Computed values

The (001) surface plane of orthorhombic MoW2Si6 (space group C222) (19.8 Å thin film) was studied in GGA-PBE, where its work function equals 4.26 eV.
Within WC, the (001) surface plane of cubic PdSi (space group P213) (7.3 Å thin film) is found to have a work function of 4.65 eV.
A slab cut parallel to the (100) plane of InScN2 (around 10 Å thick, {110} surface in the parent cubic setting, substitutional Ga on the outermost Sc sites) was studied in GGA-PBEsol, where its work function equals 4.62 eV.
A (100) film of RbAuS (about 10 Å thick, with In for the outermost Au) was studied in GGA-PBEsol, where its work function equals 4.55 eV.
Within LDA, a slab cut parallel to the (311) plane of Sr (ca. 8 Å thick) (remark: doubtful) is found to have a work function of 2.59 eV.
The (100) surface of Ni3Fe (space group I4/mmm) (3.5 Å film) was studied in LDA, where its work function equals 4.72 eV.
An ultrathin sheet of monoclinic ReMo2S5Se (space group Cm) (layer count 1) was studied in PBE+D3(BJ) (remark: doubtful), where its work function equals 4.40 eV.
Within r2SCAN+rVV10, an ultrathin sheet of rhombohedral C (space group R-3m) (2 monolayers) (remark: doubtful) is found to have a work function of 4.30 eV. In experiments on C (graphene monolayer, P63/mmc), the work function is 4.65 eV (monolayer, ultraviolet photoemission spectroscopy).
Within GGA-PBE, the (010) surface plane of orthorhombic NiPdGeSi (space group Pmn21) (11.1 Å thin film) is found to have a work function of 4.59 eV.
Within WC, the (11-20) surface plane of rhombohedral NbTi3N4 (space group R-3m) (7.4 Å thin film) is found to have a work function of 2.98 eV.
The (110) surface of Li2AuGa (space group F-43m) (8.7 Å film) was studied in r2SCAN+SOC, where its work function equals 3.92 eV.
Within PW91, a slab cut parallel to the (110) plane of RuAl (ca. 8 Å thick, outermost aluminum exchanged for titanium) is found to have a work function of 4.78 eV.